Computed values

1. beta-potassium carbonate (C2/c, #15): LAK computed widest band gap in the vicinity of the Fermi level 4.347 eV, computed HOMO-LUMO gap 4.347 eV
2. Zn2PdAu (Fm-3m, #225), (110) surface, 8.8 Å slab: PET-OMat-S (machine-learned potential) surface energy 0.84 J/m²
3. Ga5BAs6 (Pmm2, #25), neutral v_Ga defect (site 3 of 3), calculated in a cell of 24 atoms: WC computed HOMO-LUMO gap 0.000 eV
4. NiCo4Fe5 (P4/mmm, #123), (110) surface, 7.9 Å slab: EAM (force field) surface energy 1.72 J/m²
5. HfCo2Si2 (I4/mmm, #139), (100) surface, 7.4 Å slab: DFT (PBEsol) surface energy 2.89 J/m²
6. AgW2 (Fmmm, #69), (001) surface, 20.8 Å slab: r2SCAN meta-GGA mean NN distance 2.714 Å, z_max − z_min of the slab's atomic positions 18.81 Å, shortest interatomic contact 2.714 Å
7. ordered Zr0.2Ti0.8N (C2/m, #12), (100) surface, 13.1 Å slab: r2SCAN meta-GGA (remark: doubtful: it includes the strain energy of another functional's geometry) surface energy 2.72 J/m²
8. AlIn2N3 (Cmc21, #36), (100) surface, 15.4 Å slab: HSE06@PBE conduction band minimum below the vacuum level 4.25 eV
9. ordered Al0.2Ga0.8Sb (Cm, #8): PET-OMat-S (machine-learned potential) V/N 30.1 Å³/atom
10. TiS3 (P21/m), sheet, 2 layers: PBE+D3(BJ) conduction band minimum below the vacuum level 5.11 eV
11. B27 titanium monosilicide, (100) surface, 6.5 Å slab: DFT (PBEsol) mean NN distance 2.427 Å, z_max − z_min of the slab's atomic positions 4.804 Å, shortest interatomic contact 2.363 Å
12. W2VTaO11 (R3m, #160): PBE+D3(BJ) V/N 15.0 Å³/atom
13. Cd4ZnSe5 (I-4m2): DFT (PBEsol) formation energy -0.57 eV/atom
14. Ti3CN2 (I4/mmm, #139), (001) surface, 12.7 Å slab: RPBE (remark: doubtful: it includes the strain energy of another functional's geometry) surface energy 0.79 J/m²
15. gamma-Zn11Ir2, Ni_Ir defect, 1 of 4 replaced: DFT (PBE) (remark: doubtful: it includes the strain energy of another functional's geometry) energy of substitution 0.01 eV
16. C15b Laves phase Ni4MgCa, Au_Ni defect, 1 of 16 replaced: DFT (PBEsol) a-axis lattice constant 6.969 Å, average distance from the dopant site to its 6 nearest neighbors 2.556 Å, lattice volume change on a per-atom basis 2.648 %
17. VAl (P-6m2, #187), (11-20) surface, 8.2 Å slab: DFT (PBE) density of states within about 0.2 eV of the Fermi energy 1.171 states/eV per atom
18. wurtzite indium antimonide, (10-10) surface, 12.0 Å slab: DFT (PBE) computed E_g 0.67 eV; vs experimental value: bulk InSb (F-43m): band gap 0.16 eV
19. cubic barium yttrium tantalate, (110) surface, 6.0 Å slab: DFT (PBE) valence band maximum below the vacuum level 4.98 eV
20. theta-Al2O3 (C2/m), (100) surface, 17.2 Å film: DFT (PBEsol) valence band maximum below the vacuum level 6.87 eV
21. GaAlN2 (P3m1), Pb substituting for Ga, 1 in 9: RPBE net magnetic moment of the simulation cell (spin only) 0.926 μB, largest atomic spin magnetic moment 0.225 μB
22. AlGaInN3 (P3m1, #156): PET-OMat-S (machine-learned potential) formation energy -0.55 eV/atom
23. ordered Sc0.5Al0.25Ga0.25N (Cm, #8): WC computed E_g 0.94 eV
24. niningerite (magnesium sulfide), (110) surface, 9.2 Å slab: DFT (PBEsol) conduction band minimum below the vacuum level 3.53 eV
25. AgYF4 (R-3m, #166), (11-20) surface, 4.0 Å slab: DFT-LDA conduction band minimum below the vacuum level 4.07 eV
26. MoWO5 (Amm2, #38), (010) surface, 3.7 Å slab: vdW-DF2 density of states within about 0.2 eV of the Fermi energy 0.351 states/eV per atom
27. ordered HgSe0.5Te0.5 (R3m, #160), In_Hg defect (next to 3 Se and 1 Te), 1 of 14 replaced: PET-OMAD-S+D3(BJ) (machine-learned potential) energy of substitution -0.58 eV
28. ordered W0.5Mo0.5SSe (P3m1, #156), P_S defect (site 1 of 4), 1 of 12 replaced: PBE+D3(BJ) computed HOMO-LUMO gap 0.000 eV, computed widest band gap in the vicinity of the Fermi level 0.211 eV; vs experimental value: W0.5Mo0.5SSe (alloy, P63/mmc): optical gap 1.74 eV (nanostructure, UV-Vis absorbance)
29. ordered Hf0.75Zr0.25C (R-3m, #166): r2SCAN meta-GGA density of states within about 0.4 eV of the Fermi energy 0.128 states/eV per atom
30. ordered Mg0.5Hg0.5I2 (P21/m, #11): PBE0 computed E_g 3.26 eV
31. BiSbSeTe2 (Pm): DFT (PBE) V/N 33.8 Å³/atom
32. Y2SSe2 (P-6m2, #187): MACE-MPA-0 (machine-learned potential) bulk modulus K 47 GPa